Computed values

When ordered Na2CuP0.5Sb0.5 in Amm2, orthorhombic is calculated with PET-OMat-S (machine-learned potential), the cell volume per atom is 22.4 A^3/atom. When C4H6N10 in P2_1/c, monoclinic is calculated with rVV10, the cell volume per atom is 9.0 A^3/atom. In the lab, it shows a volume of 9.22 Å³/atom (193 K, diffraction).